Simulation summary

At the r²SCAN+rVV10 level, triclinic magnesium pyroborate shows a total magnetic moment per atom of 0.00 μB/atom. According to r²SCAN, GeHf₃O₈ (I-42m, no. 121) has a density of 9.42 g/cc, a ΔE vs. competing phases of 12 meV per atom and a cohesive energy per atom of 7.11 eV atom⁻¹. At the HSE06 with spin-orbit coupling level, Au₂Cs₂Sb (P-3m1, no. 164) shows a ΔEg (smallest vertical gap minus band gap, HSE06 with SOC) of 0.23 eV and a HSE06 energy gap without minus with spin-orbit interaction of 0.19 eV. At the HSE06 level, LiOH·H₂O (Pm, no. 6) shows a calculated energy band gap of 6.84 eV. At the r²SCAN level, CaPt(CN)2 (Cmcm) shows a formation energy from the elements of -0.46 eV atom⁻¹. According to r²SCAN+rVV10, copper manganite (CuMn₂O₄) (Imma, no. 74) has a formation energy from the elements of -1.72 eV atom⁻¹. According to r²SCAN+D4, molybdenum antimonide (Mo₃Sb₇) (Im-3m, no. 229) has an atomic volume of 22.0 A^3/atom. According to r²SCAN+rVV10, niobium tetrachloride (NbCl₄) (C2/m, no. 12) has a formation energy from the elements of -1.62 eV atom⁻¹. Experimentally, it has a formation enthalpy of -694.5 kJ/mol (298 K). At the r²SCAN+rVV10 level, 2H-silver aluminate shows a calculated dE_g/d ln V of -2.86 eV, a dE_g/dP of 16.2 meV per GPa and a calculated volume deformation potential of the minimum direct band gap of -4.62 eV. According to r²SCAN+U, Al₅Li₅Ni₈O₁₈ (Cm, no. 8) has an atomic volume of 8.7 A^3/atom. At the PBE level, BiF₄Rb (P4/mmm, no. 123) shows an atomic volume of 18.2 A^3/atom. According to r²SCAN, AlMg₂NaS₄ (I-42m, no. 121) has a total magnetic moment per atom of 0.00 μB/atom. According to PBE, Ga₆RuY₂ (Fm-3m, no. 225) has a density of 6.83 g/cc, a ΔE vs. competing phases of 26 meV per atom, a cohesive energy per atom of 3.98 eV atom⁻¹ and an electronic density of states at the Fermi level N(EF) of 0.55 per eV per atom. At the r²SCAN+D4 level, LuIr2Te4I3 (P-1) shows a density of 7.02 g/cc and a ΔE vs. competing phases of 77 meV per atom. At the PBE level, germanium disulfide (GeS₂) (Pm, no. 6) shows an atomic volume of 26.6 A^3/atom. In the lab, GeS2 (I-42d) shows a volume of 22.88 Å³/atom (diffraction). At the r²SCAN+U+rVV10 level, Cl₈Mn₅ (R-3m, no. 166) shows an atomic volume of 22.7 A^3/atom. At the r²SCAN level, Be₂ScSi₂ (P-3m1, no. 164) shows a formation energy from the elements of -0.18 eV atom⁻¹. According to r²SCAN+rVV10, CaP₂Si (Fdd2, no. 43) has a total magnetic moment per atom of 0.00 μB/atom. According to r²SCAN+rVV10, ordered CuI₀.₅Br₀.₅ (I-42d, no. 122) has a G of 13 GPa and an E-modulus of 36 GPa. At the PBE level, LaRu4P12 (Im-3) shows a formation energy from the elements of -0.71 eV atom⁻¹. According to PBEsol+DMFT at 600 K with no U on the anions, paramagnetic, BaO₃Tc (Pm-3m, no. 221) (double counting: following, kelvin: 600) has a DMFT gap in the paramagnetic phase of 0.0 eV, an effective mass enhancement from dynamical mean-field theory of 1.8, a γ_DMFT per f.u. of 14.8 mJ/(mol K²), a maximum persistent local magnetic moment along one axis in the paramagnetic state (DMFT) of 0.9 μB and a largest DMFT instantaneous on-site magnetic moment (z component) of 1.85 μB. At the r²SCAN+rVV10 level, KGdCuI5 (C2/c) shows a site magnetic moment (max.) of 7.00 μB, a μ_0M_s of 0.26 T and an energetic preference for ferromagnetism over the lowest-lying alternative ordering of 0.0 meV per magnetic atom. At the r²SCAN level, B₄W₅ (P-4m2, no. 115) shows a calculated energy band gap of 0.00 eV. According to PBE, potassium hexafluoroplatinate(IV) (K₂PtF₆) (P-3m1, no. 164) has a formation energy from the elements of -2.16 eV atom⁻¹. Measurements on it find a formation enthalpy of -2055 kJ/mol, or -2.367 eV per atom (at 298 K, by solution calorimetry).